DFT results

- wurtzite gallium arsenide (P6_3mc, No. 186), -3% biaxial strain in the (11-20) plane: r²SCAN+D3(BJ)-ATM strain energy per atom 21.48 meV per atom, mean in-plane normal stress in the tension-positive convention -5.181 GPa
- OsP4 (C2221): SevenNet-0 (machine-learned potential) wavenumber of the lowest-lying optical phonon at the Brillouin zone centre (negative if imaginary) 77.06 cm^-1
- Mg3Hg4S5Se2 (R3m, No. 160): PBEsol V/N 25.1 Å^3/atom
- BeAg2I4 (I-42m): PET-OMAD-S (machine-learned potential) V/N 33.6 Å^3/atom
- VPt (P4/mmm), +4.5% biaxial strain in the (100) plane: HSE06 calculated band-gap energy 0.00 eV
- Ti2AuH2 (I4/mmm, No. 139): HSE06 (remark: without LO-TO splitting) highest-frequency Γ mode without LO–TO splitting 1360 cm^-1
- Mg6TlGaN (F-43m, No. 216): PBEsol ΔH_f -0.26 eV/atom
- BeAl2SiAs4 (I-42m, No. 121): PBEsol compression modulus 76 GPa
- C54 titanium digermanide (Fddd, No. 70): SOGGA V/N 15.3 Å^3/atom [experiment: volume = 15.97 Å³/atom (diffraction)]
- FeCoSn2Si2 (C2, No. 5): PBEsol crystal density 7.611 g/cm³, ⟨d_NN⟩ 2.485 Å, lattice parameter a 7.812 Å, lattice constant b 5.854 Å, c 5.140 Å, conventional unit-cell parameter β 130.7 deg
- CrMn2Ni (P4/mmm, No. 123): optPBE-vdW (remark: doubtful) V/N 12.0 Å^3/atom
- ZrSeS4 (P2/m, No. 10): optB88-vdW (remark: doubtful) harmonic average of the effective mass of holes over crystal directions 0.399 m₀
- NbAu2 (P6/mmm, No. 191), at 4 GPa: HSE06 density of states N(E) averaged over approximately E_F ± 0.2 eV 0.217 states/eV per atom, average band velocity magnitude at E_F 7.686 10⁵ m/s
- tellurium dioxide (Fdd2, No. 43), +2% uniaxial strain along [010], other dimensions held: PBEsol (remark: doubtful: it relaxed to a cell whose proportions differ from the given one's by over 8%) strain energy per atom 2.409 meV per atom, uniaxial stress (+ tensile, − compressive) 2.717 GPa
- Si3GeSn2 (P3m1), -1.5% biaxial strain in the (0001) plane: HSE06 lattice parameter a 4.077 Å, c 10.22 Å, crystal density 4.451 g/cm³, ⟨d_NN⟩ 2.460 Å, minimum first-shell distance around Ge 2.471 Å, distance from Ge to its farthest first-shell neighbor 2.651 Å
- K2NbAsO6 (Fm-3m, No. 225): mBJ electron band mass 0.35 m₀
- TaV4W (F-43m, No. 216): PET-OMat-S (machine-learned potential) longitudinal sound velocity v_l (polycrystalline) 5.425 km s⁻¹, polycrystalline transverse sound velocity 2.702 km s⁻¹, Debye temperature from elastic constants 368.4 K
- Zr2PdAu (P4/mmm, No. 123): r2SCAN wavenumber of the lowest-lying optical phonon at the Brillouin zone centre (negative if imaginary) 54.87 cm^-1
- cesium hexafluoroosmate(V) (R-3, No. 148), +1.5% uniaxial strain along [1-100]: GAM V/N 19.1 Å^3/atom
- Sc2Te (I4/mmm), -3% biaxial strain in the (001) plane: r²SCAN+SOC density of states N(E) averaged over approximately E_F ± 0.2 eV 0.793 states/eV per atom, strain energy per atom 19.21 meV per atom, mean in-plane normal stress in the tension-positive convention -4.766 GPa
- cobalt carbodiimide (P6_3/mmc, No. 194): LDA V/N 8.3 Å^3/atom
- Ti7TaC4 (R3m, No. 160): GFN1-xTB (tight binding) (remark: without LO-TO splitting) highest-frequency Γ mode without LO–TO splitting 654 cm^-1
- Si3C (C2/m, No. 12), -1.5% biaxial strain in the (001) plane: LDA density of states N(E) averaged over approximately E_F ± 0.2 eV 0.251 states/eV per atom, strain energy per atom 2.393 meV per atom, mean in-plane normal stress in the tension-positive convention -1.702 GPa
- Ir6PbGe5 (R32, No. 155): PBEsol compression modulus 189 GPa